DFT results

| Crystal | Space group | System | Method | Remark | Result | observed |
|---|---|---|---|---|---|---|
| ordered Ge0.25Si0.75 | #115 | [110]–[001] shear strain: +1.5% | GFN1-xTB (tight binding) | - | energy relative to the unstrained cell 0.831 meV/atom; shear stress 0.790 GPa | - |
| wurtzite magnesium telluride | - | - | WC | - | computed smallest direct gap 2.375 eV | band gap = 3.49 eV (β, wurtzite, direct) |
| NbMoGe4 | #123 | - | GGA-PBEsol | - | elastic constant C33 351.1 GPa; elastic constant C44 163.7 GPa; Drude plasma energy (mean over directions) 3.575 eV; Drude plasma energy (in the basal plane) 4.109 eV; Drude plasma energy (along c) 2.138 eV; resistivity times mean free path, ρλ (mean over directions) 21.32 10⁻¹⁶ Ω m² | - |
| HfTi2C3 | #164 | - | PET-OMat-S (machine-learned potential) | - | formation energy -0.9 eV/atom | - |
| BPS4 | I-4 | - | GGA-PBEsol | - | static dielectric constant 8 | - |
| hcp cadmium | #194 | - | GGA-PBEsol | without LO-TO splitting | highest zone-center phonon frequency 93 cm-1 | - |
| epsilon-Ti2N | P42/mnm | +2.4% uniaxial strain along [110], other dimensions held | GGA-PBEsol | - | phonon-limited resistivity at 300 K 24 μΩ cm | - |
| HfGeN2 | R3m | - | rVV10 | - | volume 14 Å³/atom | - |
| Ag3Cu3Sn2 | #187 | - | GGA-PBEsol | - | density of states within about 0.2 eV of the Fermi level 0.263 states/eV per atom; shear modulus (Hill average) 34.86 GPa; Young's modulus (Hill average) 94.71 GPa; elastic constant C11 146.5 GPa; elastic constant C12 92.57 GPa; elastic constant C13 89.34 GPa | - |
| NbC | P-6m2 | on the lattice of NbN | SevenNet-l3i5 (machine-learned potential) | without LO-TO splitting | highest zone-center phonon frequency 570 cm-1 | unstrained NbC (Fm-3m): zone-centre TO phonon = 17 THz (zone-centre optical mode, TO and LO not distinguished) |
| TiNiGe | #216 | at the lattice parameters of TiPtGe | LDA | - | computed band gap 0.6 eV | - |
| NiAs-type nickel(II) sulfide | - | - | PW91 | - | density of states within about 0.2 eV of the Fermi level 0.617 states/eV per atom | - |
| HfMoN | #156 | - | MACE-MPA-0 (machine-learned potential) | - | lowest optical phonon at the zone centre (negative if imaginary) 84.49 cm⁻¹ | - |
| MgSnP | #129 | - | GGA-PBEsol | without LO-TO splitting | highest zone-center phonon frequency 353 cm-1 | - |
| AlBAs2 | #160 | +0.8% biaxial strain parallel to (0001) | GGA-PBEsol | - | computed smallest direct gap 0.480 eV | - |
| rhombohedral perovskite lanthanum gallate | - | - | MACE-MPA-0 (machine-learned potential) | - | volume 12 Å³/atom | volume = 11.91 Å³/atom (diffraction) |
| wurtzite MgS | P63mc | - | GGA-PBEsol | - | elastic constant C33 77.51 GPa; elastic constant C44 17.67 GPa; Poisson's ratio (Hill average) 0.362; longitudinal speed of sound in a polycrystal 6.277 km/s; transverse speed of sound in a polycrystal 2.922 km/s; elastic Debye temperature 346.9 K | - |
| RuMoN | #119 | - | PET-OMAD-S (machine-learned potential) | - | formation energy -0.1 eV/atom | - |
| RuC2 | #59 | - | GGA-PBE | doubtful: it relaxed to a cell whose proportions differ from the given one's by over 8% | volume 10 Å³/atom | - |
| TaW2Mo | Pmmm | - | EAM (force field) | - | volume 16 Å³/atom | - |
| YCdGe | P63/mmc | - | PET-OMat-S (machine-learned potential) | - | shear modulus (Hill average) 28.75 GPa; Young's modulus (Hill average) 75.10 GPa; Poisson's ratio (Hill average) 0.306; longitudinal speed of sound in a polycrystal 3.907 km/s; transverse speed of sound in a polycrystal 2.065 km/s; elastic Debye temperature 243.4 K | - |
| fluorite CdF2 | Fm-3m | -1.6% biaxial strain in the (001) plane | LDA | - | volume 12 Å³/atom | unstrained CdF2 (Fm-3m): volume = 13.03 Å³/atom (diffraction) |
| CaCu5-type YCu5 | - | - | GGA-PBEsol | - | bulk modulus 126 GPa | - |
| delafossite cuprous aluminate | #166 | +0.5% biaxial strain parallel to (0001) | GGA-PBEsol | - | lowest optical phonon at the zone centre (negative if imaginary) 154.2 cm⁻¹; mean lattice thermal conductivity at 300 K 56.84 W/(m K); lattice thermal conductivity across the c axis at 300 K 50.63 W/(m K); mean lattice thermal conductivity at 300 K with a single isotope of each element 57.66 W/(m K) | unstrained CuAlO2 (delafossite, R-3m): thermal conductivity = 3.5 W/(m K) (298 K, bulk material) |
| rock-salt NaCl | Fm-3m | at 8 GPa | PET-OMat-S (machine-learned potential) | doubtful | mean lattice thermal conductivity at 300 K 14.89 W/(m K); mean lattice thermal conductivity at 300 K with a single isotope of each element 15.23 W/(m K) | NaCl (Fm-3m) at ambient pressure: thermal conductivity = 7 W/(m K) (255 K) |
| zinc-blende cadmium selenide | #216 | - | Stillinger-Weber (force field) | - | volume 28 Å³/atom | CdSe (P63mc): volume = 28.05 Å³/atom (diffraction) |
| cubic zinc selenide | - | ε_[111] = +1%, uniaxial | MACE-MPA-0 (machine-learned potential) | - | volume 24 Å³/atom | unstrained ZnSe (F-43m): volume = 22.55 Å³/atom (diffraction) |
| delafossite silver indium oxide | - | +1% biaxial strain parallel to (0001) | SCAN | - | computed band gap 0.6 eV | unstrained AgInO2 (α, delafossite, R-3m): band gap = 1.9 eV |
| B2 W0.5Mo0.5 | #221 | - | optB88-vdW | - | density of states within about 0.2 eV of the Fermi level 0.525 states/eV per atom; mean Fermi velocity 6.330 10⁵ m/s; Drude plasma energy (mean over directions) 7.504 eV; resistivity times mean free path, ρλ (mean over directions) 6.965 10⁻¹⁶ Ω m² | - |
| PtHg2 | #123 | - | PET-OMAD-S (machine-learned potential) | - | elastic constant C44 31.39 GPa; Poisson's ratio (Hill average) 0.368; longitudinal speed of sound in a polycrystal 3.020 km/s; transverse speed of sound in a polycrystal 1.382 km/s; elastic Debye temperature 166.2 K | Debye temperature = 167 K (tetragonal, from recoil-free fraction, two-phase HgPt + Hg2Pt sample, 199Hg Mössbauer spectroscopy) |
| AgLi | #141 | - | PET-OMAD-S (machine-learned potential) | without LO-TO splitting | highest zone-center phonon frequency 362 cm-1 | - |
| Al2GaN3 | #139 | - | PET-OMAD-S (machine-learned potential) | - | volume 9 Å³/atom | - |